Simulation summary

With HSE, we obtain for the (010) surface of brookite TiO2 (Pbca) (4.6 Å film) a calculated minimum direct energy gap of 4.956 eV. In experiments on bulk TiO2 (brookite, Pbca), the band gap is 3.2 eV.
With PBE+D3(BJ), we obtain for a sheet of WSSe (R3m) (3 layers) (remark: doubtful) an E_vac − E_CBM of 3.3 eV.
Calculations on SiC₃O₈ (No. 5) with GGA-PBEsol yield a crystallographic density Dx of 3.079 g/cm3, a nearest-neighbor distance averaged over all atoms of 1.390 Å, an a of 5.929 Å, a length of lattice vector b of 5.904 Å, a length of lattice vector c of 5.921 Å and a conventional-cell β of 90.32 deg.
With DFT-LDA, we obtain for a B dopant on a Si site in SiO₂ (No. 141) (1 of 10 replaced) (remark: doubtful) a net spin magnetization integrated over the cell of 0.000 μB and a highest spin magnetic moment among all atomic sites of 0.000 μB.
With r²SCAN, we obtain for a (0 1 0)-oriented ScAlN₂ surface (No. 33) (thickness t = 6.8 Å) a surface energy γ of 1.9 J m-2.
Calculations on a 2D sheet of Bi₂SeS₂ (No. 6) (2-layer slab) with PBEsol+D3(BJ) (remark: doubtful) yield an IP of 6.0 eV.
With GGA-PBEsol, we obtain for a (0 0 1)-oriented GeO₂ surface (No. 141) (thickness t = 4.6 Å) a WF of 6.6 eV. In experiments on GeO2 (rutile, P42/mnm), the work function is 5.5 eV.
With LAK, we obtain for a C dopant on a N site (next to 5 Sc and 1 Y) in Y₂Sc₂InN₅ (No. 139) (10% C doping) (remark: doubtful: the moment doesn't fit the electron count, so bands are partly filled on this k-mesh) a net spin magnetization integrated over the cell of 0.518 μB and a highest spin magnetic moment among all atomic sites of 0.180 μB.
Calculations on PtNiSi2 (Pmn21) with GGA-PBE yield a ΔEf of -0.5 eV/atom.
With revPBE, we obtain for a neutral Se monovacancy (next to 3 W) in TaWSe₂Te₂ (No. 156) (24-atom supercell) (remark: doubtful: the cells may differ in a second way, such as a distortion that only some of them made, so their differences needn't come from the stated change) an average DOS within approximately ±0.4 eV of the Fermi level of 0.474 states/eV per atom.
With GGA-PBEsol, we obtain for Pd₂IrNiSi₈ (No. 10) a ΔEf of -0.4 eV/atom.
With GGA-PBEsol, we obtain for WO₃ (No. 113) a calculated largest Eg near the Fermi energy of 1.053 eV and a calculated energy gap between occupied and unoccupied states of 1.053 eV. As measured, WO3 (P21/c) has a band gap of 2.7 eV (indirect).
Calculations on PbSnCl₄ (No. 31) with r2SCAN+rVV10 yield a V/N of 26 Å^3/atom.
Calculations on neutral Al on the Ga site (4-fold site) in InGa₂AlO₆ (No. 8) (30 atoms per supercell, pure elements as reference) with MACE-MPA-0 (machine-learned potential) yield an E_form of -2.5 eV.
With r2SCAN+D4, we obtain for a (1 1 0)-oriented tetragonal AgGaS₂ surface (thickness t = 4.1 Å) a calculated band gap Eg of 2.9 eV. Experiment gives bulk AgGaS2 (I-42d) a band gap of 2.67 eV (powder, UV-visible diffuse reflectance).
Calculations on W3MoSe4Te3S (Pm) with SCAN (remark: doubtful: it includes the strain energy of another functional's geometry) yield a ΔEf of -0.4 eV/atom.
With SCAN, we obtain for PtPdSi₂ (No. 9) an average DOS within approximately ±0.4 eV of the Fermi level of 0.246 states/eV per atom.
Calculations on Ni₄Mn₃Al (No. 229) with GGA-PBEsol yield a total magnetic moment per atom of 1.6 μB per atom.
Calculations on ScIrSi₃ (No. 107) with GGA-PBEsol yield an average DOS within approximately ±0.2 eV of the Fermi level of 0.322 states/eV per atom.
With GGA-PBEsol, we obtain for the (11-20) surface of CuCrS2 (R3m) (5.2 Å film) a calculated band gap Eg of 0.0 eV. Experimentally, CuCrS2 (R3m) has a band gap of 0.83 eV (nanostructure, UV-vis-NIR absorption).
Calculations on a (0 0 1)-oriented FeGa₃ surface (No. 136) (thickness t = 13.1 Å) with AM05 (remark: doubtful) yield a WF of 4.3 eV.
With GGA-PBEsol, we obtain for an Al dopant on a Ni site in FeCoPtNi (No. 47) (25% Al doping) an average DOS within approximately ±0.4 eV of the Fermi level of 0.865 states/eV per atom, a spin polarization near the Fermi level of -47.26 %, a net spin magnetization integrated over the cell of 20.6 μB and a highest spin magnetic moment among all atomic sites of 2.818 μB.
Calculations on a (11-20)-oriented Tl₃Br₂I surface (No. 187) (thickness t = 4.5 Å) with HSE03 yield an E_vac − E_CBM of 2.4 eV.
With GGA-PBEsol, we obtain for a (1 1 0)-oriented CsCl-type SmCd surface (No. 221) (thickness t = 5.4 Å) a surface energy γ of 0.8 J m-2.